TiNiAl2 in P4/mmm by HSEsol → calculated energy gap 0.00 eV
B3PAsSb in P3m1, -1.6% uniaxial strain along [0001] by sX-LDA → calculated energy gap 0.81 eV
Sr2AlNbO6 in Fm-3m, -1% biaxial strain in the (001) plane by HSE → calculated energy gap 4.58 eV
LaCd$_{2}$ intermetallic in Fd$\bar{3}$m by HSE → calculated energy gap 0.00 eV
Cs2HgSnTe4 in I-42m, tetragonal by HSE06@PBE → calculated energy gap 1.25 eV
Ge5Si3 in Cm by HSEsol → calculated energy gap 0.98 eV
Sr$_{2}$AgMg intermetallic in Amm2 by rVV10 → calculated energy gap 0.00 eV
V$_{2}$Pd intermetallic in P4/nmm by WC → calculated energy gap 0.00 eV
copper silver sulfide (AgCuS) in P6$_{3}$/mmc, keeping the NaCuS lattice by HSE → calculated energy gap 0.00 eV [measured: unstrained AgCuS (room-temperature orthorhombic (beta), Cmc21): band gap = 0.9 eV (optical diffuse reflectance)]
scandium bismuth oxide ScBiO$_{4}$ in P2/c by HSE → calculated energy gap 2.58 eV
La4Se3O4 in Amm2, -0.8% biaxial strain in the (010) plane by HISS → calculated energy gap 2.27 eV [measured: unstrained La4Se3O4 (Amm2): optical gap = 1.9 eV (roughly, at an unstated temperature, by diffuse reflectance)]
TiIn intermetallic in P4/mmm, keeping the TiAl lattice by HSE → calculated energy gap 0.00 eV
FePtNi10 in C2/m by GGA-PBEsol → calculated energy gap 0.00 eV
CuAlO2 in I-42d by r²SCAN → calculated energy gap 0.00 eV
SnSb2S2Te2 in R3m, +1.6% uniaxial strain along [1-100] by DFT-LDA → calculated energy gap 0.00 eV
polar orthorhombic hafnium(IV) oxide in Pca2$_{1}$, uniaxially strained by -0.5% along [100] by CAM-B3LYP → calculated energy gap 9.26 eV [measured: unstrained HfO2 (phase not stated): band gap = 5.8 eV]